crystal & symmetry & case & functional & remark & result & experiment \\
\hline
CuBr-IV & - & (001) plane strained biaxially by +2.25%, remaining dimensions unchanged & r2SCAN+D3(BJ) & - & theoretical smallest valence-to-conduction band gap at the same k-point 1.340 eV & unstrained CuBr (cubic, F-43m): band gap = 2.94 eV (300 K, direct) \\
trigonal Hf$_{2}$MoN$_{3}$ & #164 & - & PET-MAD-S 1.6 (machine-learned potential) & - & c$_{44}$ 173.6 GPa; isotropic Poisson ratio (VRH) 0.326; longitudinal wave velocity of the polycrystalline aggregate 5.490 km s⁻¹; transverse sound velocity v$_{t}$ of the polycrystalline aggregate 2.787 km s⁻¹; Debye temperature from elastic constants 416.4 K & - \\
cubic Ba$_{2}$ZrPbO$_{6}$ & #225 & -2% biaxial strain parallel to (111) & HSE06@PBE & - & theoretical smallest valence-to-conduction band gap at the same k-point 4.365 eV & - \\
BN & - & 2D sheet, uniaxial Δa/a$_{0}$ = -1.2%, with a the shortest lattice vector & PBE & - & lowest optical-branch frequency at the BZ center (negative for an imaginary mode) 802.1 cm-1 & - \\
orthorhombic V$_{2}$ZrTiN$_{4}$ & #25 & - & PBEsol & - & theoretical E$_{g}$ 0.00 eV & - \\
orthorhombic SnPb$_{2}$S$_{3}$ & #71 & +3% biaxial strain parallel to (001) & LAK & - & E$_{strain}$ 14.52 meV per atom; avg. in-plane stress (+ = tension) 2.738 GPa & - \\
monoclinic Sc$_{2}$InBN$_{4}$ & #10 & - & PBEsol & - & formation energy from the elements -0.93 eV atom⁻¹ & - \\
NaIn & R-3m & - & PBE & - & formation energy from the elements -0.06 eV atom⁻¹ & - \\
hexagonal ordered Ta$_{0.5}$Nb$_{0.5}$S$_{2}$ & #187 & +0.8% biaxial strain parallel to (0001) & rVV10 & - & theoretical E$_{g}$ 0.00 eV & - \\
α-SnSe & #62 & - & HSE06 & - & theoretical E$_{g}$ 1.12 eV & band gap = 0.9 eV (orthorhombic) \\
orthorhombic SnTeO$_{5}$ & #38 & at the lattice parameters of SnWO$_{5}$ & r²SCAN & doubtful & near-Fermi-level density of states (DOS, window half-width ≈ 0.2 eV) 0.054 states/eV per atom & - \\
rhombohedral ordered Sc$_{0.5}$In$_{0.5}$N & #166 & [0001] axis strained uniaxially by +1.5% & HSEsol+SOC & - & theoretical E$_{g}$ 2.84 eV & - \\
δ-TaN & Fm-3m & - & SCAN & - & average volume per atom 10.5 Å³ per atom & TaN (P6/mmm): volume = 11.28 Å³/atom (diffraction) \\
monoclinic GdInO$_{3}$ & #12 & at the lattice parameters of GdGaO$_{3}$ & PBE & - & maximum local spin moment 6.762 μB & - \\
ZrWSiN & R3m & - & PBEsol & - & theoretical E$_{g}$ 0.00 eV & - \\
hexagonal K$_{6}$AuCuO$_{2}$ & #187 & - & r2SCAN0 & - & theoretical E$_{g}$ 2.60 eV & - \\